Formula  Symmetry  Case  Method  Remark  Result  observed
Y3TiN4  Pm-3m  -  PBE  -  crystal density 5.708 g/cm3; average nearest-neighbor distance 2.380 Å; lattice parameter a 4.759 Å; ⟨d⟩ from the Y site to its 6 NNs 2.380 Å  -
GeSiC2  R3m  -  PBEsol  -  enthalpy of formation 0.30 eV per atom  -
ScZr2TaO8  I-4  -  MACE-MPA-0 (machine-learned potential)  -  enthalpy of formation -3.38 eV per atom  -
ZrSn2N4  Pm  -  r2SCAN+D3(BJ)-ATM  doubtful  hole effective mass (harmonic mean over directions) 1.384 m₀  -
GeSi5  No. 156  P = 4 GPa  Tersoff (force field)  -  volume per atom 19.7 Å^3/atom  -
ZnPbTe2  No. 186  -  r2SCAN+rVV10  without LO-TO splitting  top zone-centre optical mode 189 cm⁻¹  -
magnesium sulfide  No. 186  -1.5% biaxial strain parallel to (11-20)  PBEsol  -  lattice parameter a 3.982 Å; c lattice constant 12.77 Å; crystal density 2.102 g/cm3; average nearest-neighbor distance 2.433 Å; shortest S nearest-neighbour distance 2.431 Å; maximum distance from S to its first-shell neighbors 2.443 Å  unstrained MgS (cubic, Fm-3m): density 2.68 g/cm³ (298 K)
face-centered cubic platinum  -  -  r²SCAN  -  volume per atom 15.3 Å^3/atom  volume 15.09 Å³/atom (diffraction)
Al3PAs2  No. 119  -  PW91  -  calculated Eg (direct) 1.857 eV  -
MoSSe  P-3m1  -  PET-OMAD-S+D3(BJ) (machine-learned potential)  -  volume per atom 17.4 Å^3/atom  -
Ta2S5  No. 65  -  LDA  -  DOS near EF (about ±0.2 eV) 0.535 states/eV per atom  -
CsH2SbO4  No. 4  (001)-plane biaxial strain: -2.25%, cell clamped out of plane  revPBE  -  effective mass of electrons 0.72 m₀  -